First-principles data

* orthorhombic Cd3Mg2Te5 [Imm2], (100) surface, 9.2 Å thick film: TPSS calculated VBM–CBM gap 2.1 eV; vs expt.: Cd0.6Mg0.4Te (alloy, F-43m): band gap 2.35 eV (film, 5 K)
* trigonal Sn4TaS6Se4 [P3m1], N dopant on a S site (site 6 of 6), site fraction 1/18: DFT-r2SCAN (remark: doubtful: it includes the strain energy of another functional's geometry) substitutional energy 2.9 eV